{"formula": "lithium orthogermanate (Li4GeO4)", "sg": "#63", "xc": "rSCAN", "computed electronic band gap [eV]": 4.7}
{"formula": "B3 aluminum antimonide (110)", "case": "4.4 Å thick layer", "xc": "r²SCAN+rVV10", "computed electronic band gap [eV]": 1.6, "measured": "bulk AlSb (F-43m): band gap = 1.6 eV"}
{"formula": "tetragonal silicon disulfide", "sg": "#122", "xc": "PBE+D3", "computed electronic band gap [eV]": 3.2}
{"formula": "Bi2Ni", "sg": "#12", "xc": "DFT (PBEsol)", "computed electronic band gap [eV]": 0.0}
{"formula": "CoPt", "case": "(001) thin film, ~9 Å thick ({10-10} of the parent hexagonal lattice), outermost Pt replaced by Fe", "xc": "DFT (PBEsol)", "computed electronic band gap [eV]": 0.0}
{"formula": "B4 magnesium selenide", "xc": "DFT (PBE)", "computed electronic band gap [eV]": 2.7, "measured": "MgSe (zinc blende, F-43m): band gap = 4.05 eV (300 K)"}
{"formula": "yttrium hafnate (Y2Hf2O7)", "sg": "#12", "case": "(010) surface, 9.4 Å thick layer", "xc": "HSE03", "computed electronic band gap [eV]": 4.8}
{"formula": "Al4GaInN6", "sg": "#8", "xc": "HSE06 hybrid DFT", "computed electronic band gap [eV]": 3.6}
{"formula": "GeSSe", "sg": "#11", "case": "2D slab, 3 monolayers", "xc": "PBE+D3(BJ)", "computed electronic band gap [eV]": 0.0}
{"formula": "AuCSr2", "case": "(001) thin film, thickness t ≈ 10 Å", "xc": "PBE+D3(BJ)", "computed electronic band gap [eV]": 0.0}
{"formula": "MgO4Zn3 (010)", "sg": "#8", "case": "4.9 Å thick layer", "xc": "HSE06@PBE", "computed electronic band gap [eV]": 3.6, "measured": "MgO4Zn3 (alloy, P63mc): band gap = 3.83 eV (film, optical absorption)"}
{"formula": "AgAl2Cu (11-20)", "sg": "#187", "case": "4.3 Å thick layer", "xc": "DFT (PBEsol)", "computed electronic band gap [eV]": 0.0}
{"formula": "Zn5S4Te", "sg": "I-4m2", "case": "(100) surface, 5.9 Å film", "xc": "HSE06 hybrid DFT", "computed electronic band gap [eV]": 2.3}
{"formula": "CdHgBe2S4", "sg": "P3m1", "case": "(11-20) surface, 7.5 Å film", "xc": "PBE0@PBE", "computed electronic band gap [eV]": 3.5}
{"formula": "hexagonal lanthanum chloride", "xc": "PBE0", "computed electronic band gap [eV]": 6.6, "measured": "band gap = 7.0 eV"}
{"formula": "AlBN2", "case": "(11-20) thin film, thickness t ≈ 7 Å", "xc": "PBE+D3(BJ)", "computed electronic band gap [eV]": 2.5}
{"formula": "zirconium diselenide (ZrSe2)", "sg": "#29", "case": "(100) surface, 6.7 Å thick layer", "xc": "HSE06@PBE", "computed electronic band gap [eV]": 1.6, "measured": "bulk ZrSe2 (P-3m1): band gap = 1.12 eV (single crystal, optical absorption)"}
{"formula": "orthorhombic Ni3Ta (100)", "case": "4.2 Å thick layer", "xc": "vdW-DF-cx", "computed electronic band gap [eV]": 0.0}
{"formula": "IGZO (InGaZnO4)", "sg": "#160", "case": "(11-20) surface, 8.2 Å thick layer", "xc": "DFT (PBEsol)", "computed electronic band gap [eV]": 1.5, "measured": "bulk InGaZnO4 (R-3m): band gap = 3.5 eV (single crystal)"}
{"formula": "Mo3O12W", "sg": "#38", "case": "2D slab, 2 monolayers", "xc": "rev-vdW-DF2", "remark": "doubtful: the gap is so narrow that the bands may be crossed or inverted", "computed electronic band gap [eV]": 0.0}
{"formula": "CdSSeZn (11-20)", "sg": "#156", "case": "8.2 Å thick layer", "xc": "PW91", "computed electronic band gap [eV]": 1.9, "measured": "Cd0.5Zn0.5S0.5Se0.5 (wurtzite, P63mc): band gap = 2.43 eV (film, 300 K, optical transmission)"}
{"formula": "rock-salt NaCl", "sg": "Fm-3m", "case": "(110) surface, 8.1 Å film", "xc": "MS2", "computed electronic band gap [eV]": 4.9, "measured": "bulk NaCl (Fm-3m): optical gap = 7.9 eV (lowest absorption peak)"}
{"formula": "niobium diarsenide (NbAs2)", "sg": "#12", "case": "(100) surface, 12.3 Å thick layer", "xc": "DFT (PBEsol)", "computed electronic band gap [eV]": 0.0, "measured": "bulk NbAs2 (C2/m): band gap = 0 eV (a metal, no gap)"}
{"formula": "KNaSe", "sg": "F-43m", "case": "(110) surface, 5.2 Å film", "xc": "HSE06@PBE", "computed electronic band gap [eV]": 2.8}